We ran r2SCAN on Heusler LiNi2Ge (Fm-3m) (no spin) and found that its atomic volume is 11.1 Å^3/atom.

When a (010)-oriented ErPdGa2 surface (Cmcm) (another cut) is calculated with r2SCAN, the work function φ is 3.52 eV.

When columbite FeNb2O6 is calculated with r2SCAN (remark: the magnetic order is undecided), the largest atom-resolved magnetic moment is 3.44 Bohr magnetons, the saturation magnetisation μ_0M_s is 0.45 T and the FM stabilisation energy against the most favourable competing order is 0.0 meV per magnetic atom. Measurements on it find an ordered moment of 3.87 μB (for Fe, 4.2 K).

When P on S's site in RbZn3GaS5 (P2221) is calculated with r2SCAN, the acceptor-related photoluminescence bandwidth (room temperature) is 0.45 eV.

When CaPbMgI6 (P312) is calculated with r2SCAN+rVV10, the ρ is 4.84 g/cm³, the ΔE vs. competing phases is 11 meV/atom and the cohesion energy is 3.02 eV per atom.

We ran HSE06 on Cd3SiO4F2 (P21/m) and found that its atomic volume is 13.6 Å^3/atom.

When interstitial H in MgZn9In2Te12 (R3m) is calculated with r2SCAN (remark: may include the filling of a band), the binding energy (BE) of one additional H atom is -0.28 eV.

When the (10-14) surface of La2CoAlO6 (R-3) (no spin) is calculated with r2SCAN, the specific surface energy is 1.55 J m-2.

When Fe2SnSe5 (P21/c) is calculated with a learned potential, on slabs that it relaxed and DFT didn't, the area-weighted surface energy of the Wulff shape (MLIP-relaxed slabs, no DFT relaxation) is 0.46 J m-2, the surface area share of the dominant form in the equilibrium morphology (slabs relaxed by ML potential, not DFT) is 57 %, the equilibrium crystal shape (ECS) flatness (slabs relaxed by ML potential, not DFT) is 2.53, the elongation of the equilibrium crystal shape from slabs relaxed with a machine-learned potential rather than DFT is 1.11 and the sphericity Ψ of the Wulff construction from slabs optimized with a machine-learned interatomic potential and not with DFT is 0.76.

We ran r2SCAN on Ir3B (P63/mmc) and found that its atomic volume is 12.4 Å^3/atom.

When V3B4S (P-6m2) is calculated with r2SCAN, the atomic volume is 9.0 Å^3/atom.

When FePd2 (I4/mmm) is calculated with r2SCAN, the compression modulus is 178 GPa.

We ran r2SCAN+rVV10 on Hf2O3Se (P4/nmm) and found that its enthalpy of formation is -3.21 eV per atom.

We ran r2SCAN on Ti9Fe4Ir3Bi2 (Imm2) and found that its computed band gap is 0.00 eV.

We ran r2SCAN on the (211) surface of Sc8InS4 (I4/m) and found that its work function φ is 2.92 eV.

When ErPt (Pnma) (no spin) is calculated with r2SCAN, the ρ is 14.21 g/cm³ and the D(EF) is 0.518 per eV per atom.

When Be4ZrN4 (C2/c) is calculated with HSE06, the computed band gap is 3.09 eV.

When Ti3Ir4Al (I4/mmm) is calculated with r2SCAN, the ρ is 13.38 g/cm³, the ΔE vs. competing phases is 51 meV/atom, the cohesion energy is 6.73 eV per atom and the D(EF) is 0.62 per eV per atom.

When β-PbO2 (P42/mnm) is calculated with HSE06, the atomic volume is 13.9 Å^3/atom. In the lab, it shows a volume of 13.88 Å³/atom (diffraction).

When MoTe2OF5 (P-1) is calculated with r2SCAN, the ion-clamped dielectric constant (r²SCAN) is 3.81.

We ran r2SCAN+rVV10 on Sc2GeTe4 (R-3m) and found that its shear modulus G is 21 GPa and its modulus of elasticity is 53 GPa.

We ran r2SCAN+rVV10 on Ca2Th2AsSe3 (I4/mmm) and found that its net magnetic moment μ is 0.00 μB/atom.

We ran r2SCAN+rVV10 on the (211) surface of RhCuAl2 (Fm-3m) and found that its specific surface energy is 2.02 J m-2.

We ran HSE06 on a neutral missing oxygen atom (v_O) in InSiO2(AsO4) (C2) and found that its total magnetic moment change ΔM upon vacancy formation is 0.00 Bohr magnetons.